According to AMSET (r2SCAN's bands fitted to HSE06's, with spin-orbit coupling), MgTeO4 (P2/c) (temperature: 900, bands: hse06, carriers: holes, doping: 19) has a S (AMSET, p = 10¹⁹ cm⁻³, T = 900 K) of 624 μV/K, a peak thermoelectric power factor (PF) for holes calculated with AMSET at 900 K of 9.0 μW/(cm K²), a maximum p-type power factor along the best axis at 900 K from AMSET of 17.3 μW/(cm K²), a best-to-worst-axis S²σ ratio at 900 K from AMSET, at the hole concentration that maximises the best-axis S²σ of 5.2 and a p-type zT_max at 900 K for an assumed κ_lat of 0.66. According to DD-r2SCANH with spin-orbit coupling, Ca3MgTe4 (R-3m, No. 166) has a DD-r2SCANH minimum direct gap minus fundamental gap of 0.99 eV. At the Meep, on r2SCAN level, BaPdCuAl5 (Imm2) shows a photomask dense-line image contrast of 93.5 % and a two-pitch best-focus delta of the mask of 14.9 nm. At the r²SCAN level, Ba3RhZn2 (Pnma, No. 62) shows a calculated band gap of 0.0 eV. At the HSE06 level, chalcopyrite MgSnAs2 shows an electron Fermi-surface complexity factor calculated with the HSE06 hybrid functional of 0.9, a minimum eigenvalue of the electron effective mass tensor at the HSE06 level of 0.10 m0, a me* (HSE06, heaviest direction) of 0.10 m0, a min[E_CB2(k) − E_CB1(k)] for k near the CBM (HSE06) of 0.68 eV, an assured Fermi surface complexity factor for electrons from HSE06 of 0.9 and an assured HSE06 electron DOS effective mass of 0.10 m0. According to HSE06, LaYO3 (Ibca) has a cell volume per atom of 16 Å³/atom. At the r2SCAN, from the Fermi surface level, Sc2SeS (P4/mmm) shows an average Drude plasma frequency of 6.13 eV. At the linear response in r2SCAN level, ordered Mg0.5Zn0.5Ni3N (Fm-3m, No. 225) shows a λ of 1.10. According to evGW0 from r2SCAN, orthorhombic GeS has an evGW0 direct band gap of 1.89 eV. Experiment gives it a smallest direct gap of 1.6 eV (single crystal, room-temperature absorption). At the r2SCAN+U level, LiMn16O32 (Pm, No. 6) shows a cell volume per atom of 11 Å³/atom. At the r2SCAN+rVV10 level, orthorhombic SnSe (Pnma, No. 62) shows a net magnetic moment μ of 0.0 μB per atom. According to r²SCAN, Ti8C2N3 (C2/m) has a vF (rms) of 2.72 10⁵ m/s, an a-axis plasma energy ħω_p of 3.32 eV, a ħω_p,b of 2.86 eV and a ħω_p,c of 2.47 eV. At the r²SCAN level, pyrite-type NiAs2 (Pa-3, No. 205) shows a D_calc of 7.29 g/cm^3, an energy relative to competing phases of 18 meV per atom, an E_coh per atom of 3.73 eV/atom and a DOS at EF of 0.22 per eV per atom. Experimentally, it has a density of 7.24 g/cm³ (pyrite, 298 K). According to r²SCAN, Y3As2Se (Immm, No. 71) has a net magnetic moment μ of 0.0 μB per atom. At the r²SCAN level, Sc3Ga5O12 (Ia-3d) shows a m*_DOS,e of 0.77 m0, a DOS effective mass md* for holes of 8.24 m0, a minimum energy separation to the next conduction band for states near the CBM of 0.16 eV, a smallest principal value of the conduction-band effective mass tensor of 0.89 m0, a maximum directional electron effective mass of 0.89 m0 and a magnitude of the exchange splitting of the conduction band edge of 0.00 eV. According to HSE06, In3AsSe2S (Pmn21, No. 31) has a HSE06 hole complexity factor of 3.4, a smallest principal hole effective mass (HSE06) of 0.38 m0, a minimum same-k energy spacing between the topmost valence band and the next near the valence band maximum in HSE06 of 0.02 eV, an assured valence-band Fermi surface complexity factor Nv*K* from HSE06 of 3.4 and an assured hole density-of-states effective mass (HSE06) of 2.27 m0.